With HSE06+D3, we obtain for cubic perovskite BaTiO₃ a computed band gap of 3.33 eV. Experiment gives it a band gap of 3.41 eV (thermal gap from high-temperature equilibrium conductivity (above 600 C), conductivity minimum vs PO2).

With vdW-DF2, we obtain for antifluorite Rb2O (space group Fm-3m) a computed band gap of 1.01 eV.

Calculations on orthorhombic SrMgSnSe₄ (space group Fdd2) (on the r2SCAN+rVV10 structure) with HISS yield a computed band gap of 3.26 eV. In the lab, SrMgSnSe4 (orthorhombic) shows a band gap of 1.8 eV.

Calculations on orthorhombic CaNb₂O₆ (space group Pbcn) (on the r2SCAN structure) with HISS yield a computed band gap of 6.14 eV.

Calculations on monoclinic K₂EuGeSe₅ (space group P2₁/c) with HSEsol yield a computed band gap of 1.74 eV. In experiments on it, the band gap is 1.84 eV (monoclinic).

With r²SCAN, we obtain for chalcopyrite CuGaS₂ (space group I4̄2d) a computed band gap of 1.25 eV. In experiments on it, the band gap is 2.33 eV.

Calculations on Pr3Ga3Ge2O10S3 (space group P-62c) with revTPSS (remark: 4f levels left out) yield a computed band gap of 3.19 eV.

With r2SCAN0, we obtain for CsGeI3 (space group R3m) (on the r2SCAN+rVV10 structure) a computed band gap of 1.66 eV. Experiment gives CsGeI3 (R3m) a band gap of 1.51 eV (20 K, band-edge photoluminescence peak).